{"compound": "TbNaO₂", "space_group": "R3̄m, rhombohedral", "method": "HSE06", "total magnetic moment per atom [μ_B/atom]": 1.5}
{"compound": "PdNi₂PtLa₄", "space_group": "Pmm2, orthorhombic", "method": "OFR2", "average DOS within approximately ±0.2 eV of the Fermi level [states/eV per atom]": 0.824}
{"compound": "CuAgBr₆", "space_group": "P312, trigonal", "method": "PBEsol", "theoretical band gap [eV]": 0.0}
{"compound": "InSeBr", "space_group": "P6₃mc, hexagonal", "method": "LDA", "remark": "without LO-TO splitting", "top zone-centre optical mode [cm-1]": 217}
{"compound": "Sn₃AuBa", "space_group": "I4mm, tetragonal", "system": "under biaxial strain of -2% in the (001) plane", "method": "r²SCAN", "lattice parameter a [Å]": 4.958, "c-axis length [Å]": 11.40, "theoretical density [g/cm3]": 8.183, "nearest-neighbor distance averaged over all atoms [Å]": 2.943, "minimum distance from Ba to its nearest neighbors [Å]": 3.688, "maximum distance from Ba to its first-shell neighbors [Å]": 4.556, "experimental value": "unstrained Sn3AuBa (I4mm): a = 4.997, c = 11.111 Å (293 K, diffraction)"}
{"compound": "V₂NiO₆", "space_group": "Cmmm, orthorhombic", "method": "PBEsol", "total magnetic moment per atom [μ_B/atom]": 0.1}
{"compound": "TaCo₂Si₂", "space_group": "I4/mmm, tetragonal", "system": "+2.4% equibiaxial strain in (100), other strain components zero", "method": "r²SCAN", "average DOS within approximately ±0.2 eV of the Fermi level [states/eV per atom]": 0.450, "strain energy [meV atom⁻¹]": 22.71, "mean in-plane normal stress in the tension-positive convention [GPa]": 11.62}
{"compound": "Ga₃ZnAu₂", "space_group": "P4̄m2, tetragonal", "method": "HSE06", "average DOS within approximately ±0.4 eV of the Fermi level [states/eV per atom]": 0.297}
{"compound": "hexagonal BaF₂", "system": "external pressure of 4 GPa", "method": "r²SCAN", "average electron effective mass [m0]": 0.58}
{"compound": "MnFe3Co3Pt", "space_group": "P4mm", "system": "-1% biaxial strain in the (001) plane", "method": "PBEsol", "remark": "not the ground state", "strain energy [meV atom⁻¹]": 1.910, "mean in-plane normal stress in the tension-positive convention [GPa]": -2.662}
{"compound": "KMnAs", "space_group": "P4/nmm", "system": "at 4.5 GPa", "method": "BLYP", "average DOS within approximately ±0.2 eV of the Fermi level [states/eV per atom]": 0.899, "spin polarization ratio near the Fermi energy [%]": -31.02, "maximum local spin moment [μ_B]": 2.379}
{"compound": "AlIn₅P₄As₂", "space_group": "P3m1, trigonal", "method": "SevenNet-l3i5 (machine-learned potential)", "E_f [eV per atom]": -0.3}
{"compound": "Cu2MoCl6", "space_group": "R-3", "system": "+0.75% biaxial strain in the (0001) plane", "method": "HSE06+D3(BJ)", "total magnetic moment per atom [μ_B/atom]": 0.2}
{"compound": "InAuSr", "space_group": "Pnma, orthorhombic", "system": "+2.25% equibiaxial strain in (001), other strain components zero", "method": "PET-OMat-S (machine-learned potential)", "strain energy [meV atom⁻¹]": 7.825, "mean in-plane normal stress in the tension-positive convention [GPa]": 1.940}
{"compound": "VBiF₆", "space_group": "R3̄, rhombohedral", "method": "HSE06", "total magnetic moment per atom [μ_B/atom]": 0.2}
{"compound": "CoFe₃N₄", "space_group": "P4̄3m, cubic", "method": "AM05", "average DOS within approximately ±0.2 eV of the Fermi level [states/eV per atom]": 0.530}
{"compound": "SnY4S7", "space_group": "P-3m1", "method": "r²SCAN+rVV10", "mean atomic volume [Å^3/atom]": 25}
{"compound": "Pt2In", "space_group": "P63/mmc", "method": "PET-OMat-S (machine-learned potential)", "mean atomic volume [Å^3/atom]": 17}
{"compound": "ordered Si₁.₅Ge₀.₅C₃", "space_group": "Cm, monoclinic", "system": "-1.2% [100] uniaxial strain", "method": "r²SCAN", "median photon energy of the optical transitions [eV]": 7.452, "strain energy [meV atom⁻¹]": 2.597, "uniaxial stress σ (positive in tension) [GPa]": -6.989}
{"compound": "C₁₈H₄Cl₄N₄S₄", "space_group": "P1̄, triclinic", "system": "external pressure of 2 GPa", "method": "rVV10", "remark": "doubtful", "average electron effective mass [m0]": 1.35}
{"compound": "δ-Ni₃Nb", "system": "sheared by +1.5% between the [010] and [100] axes", "method": "LDA", "average DOS within approximately ±0.2 eV of the Fermi level [states/eV per atom]": 0.650}
{"compound": "In3AsSb2", "space_group": "P-3m1", "system": "P3m1 order with 17% unlike pairs", "method": "r²SCAN", "remark": "doubtful: a label or description may not fit the structure that was computed", "mean atomic volume [Å^3/atom]": 26}
{"compound": "CuLi₃F₆", "space_group": "R3, rhombohedral", "system": "constrained to the Li₃AgF₆ lattice", "method": "MVS", "maximum local spin moment [μ_B]": 1.164}
{"compound": "PtSrO₃", "space_group": "P6₃22, hexagonal", "method": "TASK", "hole conductivity effective mass (directional harmonic mean) [m0]": 2.258}
{"compound": "Cu₃Ni₄", "space_group": "I4/mmm, tetragonal", "method": "MACE-MPA-0 (machine-learned potential)", "VRH shear modulus G [GPa]": 71.13, "VRH-averaged elastic modulus E [GPa]": 186.7, "elastic stiffness c11 [GPa]": 293.9, "elastic stiffness c12 [GPa]": 60.41, "elastic stiffness c13 [GPa]": 136.4, "elastic stiffness c33 [GPa]": 240.1}
{"compound": "Ni₃Pt₄Pd", "space_group": "I4/mmm, tetragonal", "system": "under biaxial strain of +1% in the (110) plane", "method": "PBEsol", "lattice parameter a [Å]": 3.812, "c-axis length [Å]": 14.87, "theoretical density [g/cm3]": 16.33, "nearest-neighbor distance averaged over all atoms [Å]": 2.621, "minimum distance from Pd to its nearest neighbors [Å]": 2.671, "maximum distance from Pd to its first-shell neighbors [Å]": 2.723}
{"compound": "Cd2Hg2Zn4SeS7", "space_group": "Pm", "system": "+4.5% shear strain between [010] and [001]", "method": "Stillinger-Weber (force field)", "strain energy [meV atom⁻¹]": 3.598, "shearing stress (τ) [GPa]": 1.141}
{"compound": "Al₃Ni₂Cr", "space_group": "P4/mmm, tetragonal", "system": "+2% equibiaxial strain in (001), other strain components zero", "method": "PBEsol+DMFT", "remark": "not the ground state", "maximum dynamically screened moment of a d shell in the paramagnetic state [μ_B]": 2.813, "maximum instantaneous local moment of a d shell [μ_B]": 3.242}
{"compound": "C₉H₆FNO₃Te", "space_group": "P1̄, triclinic", "method": "rVV10", "remark": "without LO-TO splitting", "top zone-centre optical mode [cm-1]": 3163}
{"compound": "Ba2Ni3Sb2O2", "space_group": "I4/mmm", "method": "rMS-RPBEl", "average DOS within approximately ±0.2 eV of the Fermi level [states/eV per atom]": 0.501, "spin polarization ratio near the Fermi energy [%]": 9.24}
{"compound": "ordered PbS₀.₂Te₀.₈", "space_group": "R3̄m, rhombohedral", "method": "GFN1-xTB (tight binding)", "VRH shear modulus G [GPa]": 49.37, "VRH-averaged elastic modulus E [GPa]": 127.2, "elastic stiffness c11 [GPa]": 169.9, "elastic stiffness c12 [GPa]": 42.32, "elastic stiffness c13 [GPa]": 89.33, "elastic stiffness c33 [GPa]": 119.8}
{"compound": "AgGdOSe", "space_group": "P4/nmm, tetragonal", "system": "constrained to the LaAgOSe lattice", "method": "DSH", "theoretical band gap [eV]": 2.0}